With SevenNet-0 (machine-learned potential), we obtain for Ag3NiIn2 in Pm, no. 6 a V/N of 18 Å³ per atom. Calculations on Sr4Ir4AlGaSi2 in I4mm, no. 107 with PBEsol yield a D(E) averaged from about 0.4 eV below to about 0.4 eV above EF of 0.481 states/eV per atom, a G_Hill of 39.43 GPa, a Hill Young's modulus EH of 94.12 GPa, a max. Γ phonon freq. (computed cell) of 376.9 1/cm, a ΔE_mix vs. P4mm Sr2Ir2GaSi and P4mm Sr2Ir2AlSi of -0.364 meV/atom and a Poisson's ratio (Voigt–Reuss–Hill average) of 0.194. With r²SCAN, we obtain for MgHg2ZnSe4 in R3m, no. 160 (+1.6% uniaxial deformation along [0001]) a V/N of 27 Å³ per atom. With PBEsol, we obtain for HfRhPtAl in I-4m2, no. 119 a Poisson's ratio (Voigt–Reuss–Hill average) of 0.363. Calculations on VZr2Se2S4 in C2/m, no. 12 with r²SCAN (remark: doubtful: it includes the strain energy of another functional's geometry) yield a formation energy of -1.4 eV/atom. With MEAM (force field), we obtain for MoPt2-type VPt2 (-2.25% (010) biaxial strain) (remark: without LO-TO splitting) an ω_max(Γ) of 285 1/cm. With r²SCAN, we obtain for LuTeCl in P4/nmm, no. 129 a V/N of 24 Å³ per atom. Calculations on ScNbO4 in C2/c with PBEsol yield a G_Hill of 57.52 GPa, a Hill Young's modulus EH of 154.6 GPa, a Poisson's ratio (Voigt–Reuss–Hill average) of 0.344, a longitudinal sound speed in the polycrystalline material of 6.847 km/s and a vt (polycrystal) of 3.339 km/s. With HSE06, we obtain for CoTe in P63/mmc a V/N of 17 Å³ per atom. Calculations on ZnCdHg3STe4 in Cm, no. 8 with r2SCAN+D3(BJ)-ATM yield a formation energy of -0.3 eV/atom. With rev-vdW-DF2, we obtain for Sc2Zr2Cu in I4/mmm (on the lattice of Sc2Zr2Ag) a D(E) averaged from about 0.2 eV below to about 0.2 eV above EF of 1.387 states/eV per atom. Calculations on In2STe2 in Imm2, no. 44 with SCAN+rVV10 yield a formation energy of -0.4 eV/atom. As measured, unstrained Ba3Lu4O9 (R3) has a band gap of 5.64 eV (powder, diffuse reflectance). Calculations on Ba3Lu4O9 in R3 (+0.75% uniaxial strain along [1-100]) with DD-r2SCANH yield a calculated band gap of 6.0 eV. Calculations on MoCo2NiAl2 in I4mm with SevenNet-l3i5 (machine-learned potential) yield a formation energy of -0.4 eV/atom. Calculations on PbGe8Si3 in P3m1, no. 156 with WC yield a V/N of 23 Å³ per atom. With HSE06+D3(BJ), we obtain for In4SeS3 in Cm, no. 8 (+1% (100) biaxial strain) a calculated band gap of 1.3 eV. With Stillinger-Weber (force field), we obtain for Cd3Hg2SSe4 in R3m, no. 160 a V/N of 27 Å³ per atom. Calculations on LiInTe2 in P-3m1, no. 164 with LDA (remark: without LO-TO splitting) yield an ω_max(Γ) of 256 1/cm. With PBEsol, we obtain for Pb2HgSnSe4 in P2/m, no. 10 a Debye temperature from elastic constants of 169.1 K. With MS-PBEl, we obtain for HfNbSnC in P-3m1, no. 164 a D(E) averaged from about 0.2 eV below to about 0.2 eV above EF of 0.351 states/eV per atom. Calculations on Ag2SiSTe2 in Cmc21 with SCAN+rVV10 yield a calculated band gap of 0.7 eV. Calculations on CaCuTeF in P4/nmm, no. 129 (-0.75% (001) biaxial strain) with LDA yield a V/N of 18 Å³ per atom. With HSE06, we obtain for VPd2 in Immm, no. 71 (-2.4% uniaxial deformation along [001]) a D(E) averaged from about 0.2 eV below to about 0.2 eV above EF of 0.621 states/eV per atom, an average Fermi velocity of 5.433 10⁵ m/s, a strain energy per atom of 4.168 meV/atom and a uniaxial tensile stress (negative in compression) of -4.260 GPa. With PBEsol, we obtain for Rb2SnTeO6 in R3, no. 146 a compression modulus of 62 GPa. With HSE06, we obtain for NiMoO3 in R-3, no. 148 (+2% (0001) biaxial strain, out-of-plane dimension fixed) (remark: doubtful: the cells may be in different spin or electronic states, so their differences needn't come from the stated change) a net spin moment of 0.0 Bohr magnetons per atom. With SevenNet-l3i5 (machine-learned potential), we obtain for Zr3RhNi2 in P4/mmm, no. 123 (remark: without LO-TO splitting) an ω_max(Γ) of 192 1/cm. Calculations on RbRhS2 in P-3m1, no. 164 with r2SCAN+D3(BJ)-ATM yield an orientationally averaged effective hole mass (harmonic average) of 1.282 m_0. When unstrained Cu (Fm-3m) is measured, the band gap is 0 eV (a metal, no gap). With WC, we obtain for Cu in Fm-3m (+2% uniaxial strain along [110], other dimensions held) a calculated band gap of 0.0 eV. With PET-MAD-S 1.6 (machine-learned potential), we obtain for Ta2NbC2Si in I4mm, no. 107 a formation energy of -0.4 eV/atom. Calculations on In2SnBr2I2 in C2/m, no. 12 with PBEsol yield a vt (polycrystal) of 1.186 km/s and a Debye temperature from elastic constants of 120.1 K. With mBEEF, we obtain for Ca2HgO3 in R-3m, no. 166 a calculated band gap of 2.9 eV. When unstrained FeCo2Ga (Fm-3m) is measured, the saturation moment per atom is 1.29 μB. With HSE06, we obtain for FeCo2Ga in Fm-3m (+2.4% biaxial strain in the (001) plane) a net spin moment of 1.6 Bohr magnetons per atom.